compound, space group, case, functional, remark, result, lab value
ordered Si1.5Ge0.5C, "Imm2, No. 44", "(001) biaxial strain, ε = -4.5%", PBEsol, -, unit cell dimension a 2.984 angstrom; unit-cell edge length b 9.786 angstrom; unit cell dimension c 5.007 angstrom; theoretical density 4.109 g/cm3; mean nearest-neighbour (NN) spacing 1.942 angstrom; d_min(Ge–first shell) 2.313 angstrom, -
B-Ta2O5, -, at 2 gigapascals, r2SCAN, -, unit cell dimension a 12.80 angstrom; unit-cell edge length b 4.847 angstrom; unit cell dimension c 5.517 angstrom; theoretical density 8.847 g/cm3; mean nearest-neighbour (NN) spacing 1.895 angstrom; d_min(Ta–first shell) 1.843 angstrom, "Ta2O5 (C2/c): a = 12.785, b = 4.854, c = 5.528 Å (X-ray powder diffraction, on the paper's own axes); Ta2O5 (phase not stated) at ambient pressure: density = 8.24 g/cm³"
VNbMo2O10, P4mm, -, PBE, -, unit cell dimension a 6.825 angstrom; unit cell dimension c 4.386 angstrom; theoretical density 4.030 g/cm3; mean nearest-neighbour (NN) spacing 1.762 angstrom; d_min(Mo–first shell) 1.783 angstrom; maximum first-shell bond length around molybdenum 1.801 angstrom, -
β-SbO2, "C2/c, No. 15", under uniaxial strain of -0.8% in the [001] direction, PBEsol, -, unit cell dimension a 12.06 angstrom; unit-cell edge length b 4.889 angstrom; unit cell dimension c 5.353 angstrom; theoretical density 6.708 g/cm3; mean nearest-neighbour (NN) spacing 2.007 angstrom; d_min(Sb–first shell) 1.987 angstrom, "SbO2 (C2/c): a = 12.061, b = 4.836, c = 5.383 Å (single crystal, single-crystal X-ray diffraction, on the paper's own axes); unstrained SbO2 (phase not stated): density = 6.643 g/cm³ (powder, specific gravity, heated for 42 h)"
ordered NbAs0.25P0.75, "C2, No. 5", "(010) biaxial strain, ε = -1%", PBEsol, -, unit cell dimension a 4.690 angstrom; unit-cell edge length b 11.47 angstrom; unit cell dimension c 4.690 angstrom; theoretical density 7.100 g/cm3; mean nearest-neighbour (NN) spacing 2.516 angstrom; d_min(Nb–first shell) 2.503 angstrom, -
GeSiO4, F-43m, at 1.5 GPa, PBEsol, doubtful, unit cell dimension a 7.645 angstrom; mean nearest-neighbour (NN) spacing 1.619 angstrom; ⟨d⟩ from the Ge site to its 4 NNs 1.709 angstrom, -
Fe3CoB4, Pm, -, PBEsol, -, unit cell dimension a 3.934 angstrom; unit-cell edge length b 2.965 angstrom; unit cell dimension c 5.272 angstrom; theoretical density 7.284 g/cm3; mean nearest-neighbour (NN) spacing 1.951 angstrom; β (conventional cell) 90.39 degrees, -
LuIn2Ga, "P4/mmm, No. 123", -, PBEsol, -, unit cell dimension a 4.369 angstrom; unit cell dimension c 4.487 angstrom; theoretical density 9.195 g/cm3; mean nearest-neighbour (NN) spacing 3.090 angstrom, -
wurtzite AlSb, -, -, LDA, -, unit cell dimension a 4.321 angstrom; unit cell dimension c 7.116 angstrom; theoretical density 4.293 g/cm3; mean nearest-neighbour (NN) spacing 2.651 angstrom; d_min(Sb–first shell) 2.651 angstrom; maximum first-shell bond length around antimony 2.661 angstrom, "AlSb (zincblende, F-43m): density = 4.279 g/cm³"
Sr2Fe2OS2F2, "I4/mmm, No. 139", -, PBEsol, -, unit cell dimension a 3.925 angstrom; unit cell dimension c 17.86 angstrom; theoretical density 4.890 g/cm3; mean nearest-neighbour (NN) spacing 2.305 angstrom, "a = 4.036, c = 17.991 Å (tetragonal layered oxychalcogenide, 300 K, neutron powder diffraction)"
tetragonal BaTiO3, "P4mm, No. 99", -, PBEsol, -, unit cell dimension a 3.957 angstrom; unit cell dimension c 4.049 angstrom; theoretical density 6.109 g/cm3; mean nearest-neighbour (NN) spacing 2.084 angstrom; min. NN distance for Ti 1.838 angstrom, "a = 3.989, c = 4.029 Å (tetragonal perovskite type), density = 6.017 g/cm³"
Mo3RuNi2Si3, "P3m1, No. 156", -, PBE, -, unit cell dimension a 3.955 angstrom; unit cell dimension c 10.11 angstrom; theoretical density 7.165 g/cm3; mean nearest-neighbour (NN) spacing 2.403 angstrom; d_min(Ru–first shell) 2.431 angstrom; maximum first-shell bond length around ruthenium 2.570 angstrom, -
ZrMoN2, "P-3m1, No. 164", -, PBE, -, unit cell dimension a 2.970 angstrom; unit cell dimension c 5.848 angstrom; theoretical density 7.997 g/cm3; mean nearest-neighbour (NN) spacing 2.229 angstrom; d_min(Zr–first shell) 2.306 angstrom; maximum first-shell bond length around zirconium 2.306 angstrom, -
HfNbTi2Si4, "Pmmm, No. 47", -, PBEsol, -, unit cell dimension a 3.623 angstrom; unit-cell edge length b 4.456 angstrom; unit cell dimension c 7.572 angstrom; theoretical density 6.514 g/cm3; mean nearest-neighbour (NN) spacing 2.593 angstrom; d_min(Hf–first shell) 2.685 angstrom, -
GeScInSe4, "I-4m2, No. 119", under uniaxial strain of -2% in the [001] direction, PBEsol, -, unit cell dimension a 5.491 angstrom; unit cell dimension c 10.72 angstrom; theoretical density 5.632 g/cm3; mean nearest-neighbour (NN) spacing 2.663 angstrom; d_min(In–first shell) 2.725 angstrom; maximum first-shell bond length around indium 2.746 angstrom, -
Cu3PdN, "Pm-3m, No. 221", -, PBE, -, unit cell dimension a 3.889 angstrom; theoretical density 8.778 g/cm3; mean nearest-neighbour (NN) spacing 2.106 angstrom; d_min(N–first shell) 1.945 angstrom; maximum first-shell bond length around nitrogen 1.945 angstrom, -